Sn<sub>3</sub>GeHfSiN<sub>8</sub> (space group Pm, #6) by PBE → mean Si–neighbor distance (4 nearest neighbors) 1.802 Å, mean Hf–neighbor distance (4 nearest neighbors) 2.050 Å
zinc-blende InAs (space group F-43m), neutral In vacancy, 32-atom cell by HSEsol → calculated occupied-unoccupied gap 0.000 eV, net magnetic moment of the simulation cell (spin only) 3 Bohr magnetons, maximum local spin moment 0.227 Bohr magnetons
MgMnO<sub>3</sub> (space group R-3, #148) by r²SCAN → calculated largest energy gap near the Fermi level 2.732 eV, calculated occupied-unoccupied gap 2.732 eV
Sb<sub>2</sub>Se<sub>2</sub>Te (space group R3m, #160) by PBE+D3(BJ) → ΔH<sub>f</sub> -0.23 eV/atom
PbSnSTe (space group R3m) by PBEsol → ΔH<sub>f</sub> -0.40 eV/atom
lithium oxide (space group R-3m, #166), N<sub>O</sub> defect, biaxial ε<sub>∥</sub> = +2% on (111), 12.5% N by r2SCANh → calculated largest energy gap near the Fermi level 4.220 eV, calculated occupied-unoccupied gap 0.000 eV, net magnetic moment of the simulation cell (spin only) 1 Bohr magnetons, maximum local spin moment 0.576 Bohr magnetons [experiment: undoped Li2O (Fm-3m): band gap 8.0 eV]
orthorhombic chromium monoboride, C<sub>B</sub> defect, 1 in every 12 substituted by r²SCAN (remark: doubtful: it includes the strain energy of another functional's geometry) → substitutional energy 1.60 eV
GeAsSe (space group Pnna, #52), free-standing 2D crystal, number of layers: 1 by HSE06@PBE → CBM depth below vacuum 3.43 eV
In<sub>2</sub>AsSb (space group P-4m2, #115), Te<sub>As</sub> defect, 1 in every 8 substituted by PBE → substitutional energy 0.03 eV
CdZnCl<sub>4</sub> (space group P2/m, #10), free-standing 2D crystal, thickness of 2 layers by PBE0@PBE → calculated E<sub>g</sub>^dir 6.034 eV
MgZn<sub>2</sub>O<sub>3</sub> (space group C2/m, #12), neutral v<sub>O</sub> defect (site 2 of 4), 24-atom supercell, referenced to the pure elements by MACE-MPA-0 (machine-learned potential) → E<sub>form</sub> 5.20 eV
Pd3PtGe2Si2 (space group Pm) by PBE (remark: doubtful: it includes the strain energy of another functional's geometry) → ΔH<sub>f</sub> -0.46 eV/atom